{"formula": "wurtzite AlN", "sg": "P63mc, no. 186", "xc": "HISS", "electron effective mass [m_e]": 0.33}
{"formula": "C10H8N2S", "sg": "P-1, no. 2", "case": "under 4.5 GPa", "xc": "r2SCAN+D3(BJ)", "lattice constant a [Å]": 5.238, "lattice constant b [Å]": 7.425, "lattice constant c [Å]": 9.882, "density [g/cm³]": 1.790, "mean distance to the nearest neighbour [Å]": 1.165, "shortest distance from H to its first shell of neighbours [Å]": 1.074, "experiment": "C10H8N2S (P-1): a = 5.628, b = 8.359, c = 10.3 Å (120 K, X-ray diffraction, on the paper's own axes)"}
{"formula": "TlLi2AsI6", "sg": "R-3, no. 148", "xc": "DFT (PBEsol)", "lowest optical phonon at the zone centre (negative if imaginary) [cm⁻¹]": 33.63}
{"formula": "ScHgCsCl6", "sg": "P312, no. 149", "xc": "SCAN", "remark": "doubtful", "hole mass (harmonic mean over directions) [m_e]": 5.244}
{"formula": "Lu2AlNbO7", "sg": "Cm", "case": "+1.6% biaxial strain in the (001) plane", "xc": "DFT (PBEsol)", "volume [Å³/atom]": 14.3}
{"formula": "In4SiO8", "sg": "C2/m, no. 12", "case": "under 8 GPa", "xc": "DFT (PBEsol)", "volume [Å³/atom]": 11.9}
{"formula": "LiIr4Ca2Si3", "sg": "P-4m2, no. 115", "xc": "DFT (r2SCAN)", "calculated band gap [eV]": 0.00}
{"formula": "Nb3TiC4", "sg": "Pmm2, no. 25", "xc": "DFT (PBEsol)", "formation energy [eV/atom]": -0.30}